Computed values

With DFT-PBEsol, we obtain for CaAlCuS3 in Cmcm a mean atomic volume of 17 Å³/atom.

With DFT-PBEsol, we obtain for RbVBr6 in F-43m (under uniaxial strain of +3% in the [001] direction) a mean atomic volume of 33 Å³/atom.

Calculations on CdMnSSe in Pmm2 with SevenNet-l3i5 (machine-learned potential) yield a mean atomic volume of 26 Å³/atom.

With MACE-MPA-0 (machine-learned potential), we obtain for MnNi5Cu2 in I4/mmm (under 4 GPa pressure) a mean atomic volume of 11 Å³/atom.

Calculations on magnesium aluminum oxide in R3m with DFT-r2SCAN yield a mean atomic volume of 9 Å³/atom. Measurements on MgAl2O4 (Fd-3m) find a volume of 9.42 Å³/atom (diffraction).

Calculations on AuTlTe2 in I-42d with DFT-PBEsol yield a mean atomic volume of 34 Å³/atom.

Calculations on famatinite Cu3SbS4 in I-42m with DFT-PBEsol yield a mean atomic volume of 19 Å³/atom. In the lab, it shows a volume of 19.55 Å³/atom (diffraction).

With DFT-PBEsol, we obtain for SrCaRuH6 in F-43m a mean atomic volume of 11 Å³/atom.

With EAM (force field), we obtain for W5Mo4 in I4/mmm (under uniaxial strain of +1.5% in the [110] direction) a mean atomic volume of 16 Å³/atom.

With DFT-HSE06, we obtain for MgScInSiO6 in R3 a mean atomic volume of 10 Å³/atom.

Calculations on SbNS2F6 in C2/m with PET-OMat-S+D3(BJ) (machine-learned potential) yield a mean atomic volume of 17 Å³/atom.

Calculations on YCr2AlO6 in R3 (R3 configuration, 50% heteroatomic pairs) with r2SCAN+rVV10 (remark: not the ground state) yield a mean atomic volume of 10 Å³/atom.

With PET-MAD-S 1.6 (machine-learned potential), we obtain for LaRu2Ge in Cmcm a mean atomic volume of 20 Å³/atom.

Calculations on Rb3RhClF5 in Cm with r2SCAN+SOC yield a mean atomic volume of 24 Å³/atom.

Calculations on C2H7N3O2 in P-1 with MACE-MPA-0+D3(BJ) (machine-learned potential) yield a mean atomic volume of 9 Å³/atom. In the lab, it shows a volume of 7.98 Å³/atom (293 K, diffraction).

Calculations on B7N4P3 in I-4m2 (under uniaxial strain of +2% in the [100] direction) with DFT-PBEsol yield a mean atomic volume of 8 Å³/atom.

With BLYP, we obtain for Ta2GaC MAX phase in P63/mmc (+2% equibiaxial strain in (0001)) a mean atomic volume of 15 Å³/atom.

With GFN1-xTB (tight binding), we obtain for ordered GaP0.6As0.4 in C2 a mean atomic volume of 23 Å³/atom.

Calculations on C8H4N2S2 in P21/c with PET-OMAD-S+D3(BJ) (machine-learned potential) yield a mean atomic volume of 11 Å³/atom. In experiments on it, the volume is 11.69 Å³/atom (153 K, diffraction).

Calculations on Rb2AgHoF6 in P4/mmm with SevenNet-0 (machine-learned potential) yield a mean atomic volume of 20 Å³/atom.

With PET-OMAD-S (machine-learned potential), we obtain for Sc3O in P6322 (+1% equibiaxial strain in (0001)) a mean atomic volume of 17 Å³/atom.

With DFT-PBEsol, we obtain for Hf2InTe4 in P2/m (under uniaxial strain of +1% in the [010] direction) a mean atomic volume of 32 Å³/atom.

Calculations on Hf3Fe2Ni in I4/mmm (I4/mmm configuration, 67% heteroatomic pairs) with DFT-PBEsol yield a mean atomic volume of 15 Å³/atom.

With DFT-PBEsol, we obtain for ordered Ga0.4Al0.6P in Cm (under uniaxial strain of -0.75% in the [100] direction) a mean atomic volume of 20 Å³/atom.

Calculations on Ga5N4Sb in R3m (+1% equibiaxial strain in (0001)) with GFN1-xTB (tight binding) yield a mean atomic volume of 15 Å³/atom.

With DFT-r2SCAN, we obtain for ordered BeGeP0.5Sb0.5As in P1 (P1 configuration, 58% heteroatomic pairs) a mean atomic volume of 21 Å³/atom.

Calculations on Ga2Al4As3Sb3 in P3m1 with DFT-r2SCAN yield a mean atomic volume of 26 Å³/atom.

With DFT-HSE06, we obtain for Ag2HgSiSe3Te in Cm (-0.75% equibiaxial strain in (010)) a mean atomic volume of 27 Å³/atom.

With DFT-r2SCAN, we obtain for Au4CuBi4 in I-42m (at 6 GPa) a mean atomic volume of 23 Å³/atom.

With DFT-PBEsol, we obtain for Ti6Zn2C in Fm-3m a mean atomic volume of 15 Å³/atom.

Calculations on NiRhPdGa in F-43m with DFT (LDA) yield a mean atomic volume of 13 Å³/atom.

Calculations on YAuTe2 in P-3m1 with AM05 yield a mean atomic volume of 27 Å³/atom.